DFT results

rev-vdW-DF2 run on SeTeW in P6̄m2, hexagonal finished: volume = 22.9 Å³/atom
LDA run on HgTe₆Zn₅ in Cm, monoclinic finished: calculated smallest direct gap = 0.619 eV
PBEsol run on 1T-PdTe₂, uniaxial strain ∥ [11̄00]: +1% (remark: without LO-TO splitting) finished: top optical phonon = 184 cm-1
r²SCAN run on Sn2Ge3Pb7 in P3m1 finished: volume = 35.5 Å³/atom
WC run on MgO in F4̄3m, cubic finished: volume = 12.2 Å³/atom; vs measured: MgO (Fm-3m): volume 9.28 Å³/atom (77 K, diffraction)
PET-MAD-S 1.6 (machine-learned potential) run on Ga2AlAs2Sb in P3m1 finished: bulk modulus = 60 GPa
PBE run on MgN₂Si in P3m1, trigonal finished: lowest optical phonon at the zone centre (negative if imaginary) = 207.8 cm⁻¹
PBE run on Ho₂Mn₃Si in Cmcm, orthorhombic finished: lattice constant a = 5.184 Å, lattice constant b = 9.144 Å, lattice constant c = 8.461 Å
PBEsol run on Bi2Te3, sheet finished: lattice constant a = 4.348 Å, mean distance to the nearest neighbour = 3.080 Å, height between the outermost atoms = 7.502 Å
PBEsol run on Co₂Fe₃ in Fmmm, orthorhombic, (001)-plane biaxial strain: +0.75% finished: lattice constant a = 2.805 Å, lattice constant b = 3.975 Å, lattice constant c = 19.66 Å, density = 8.648 g/cm³, mean distance to the nearest neighbour = 2.407 Å, shortest distance from Co to its first shell of neighbours = 2.401 Å
PBE run on O₉Pb₃SnTi₂ in Pmm2, orthorhombic, (010)-plane biaxial strain: +1.2% finished: mean electron mass = 0.82 m_e
HSEsol run on ordered Cs₀.₅Na₀.₅PbBr₃ in P4/mmm, tetragonal, pressurized to 2 GPa finished: calculated band gap = 1.94 eV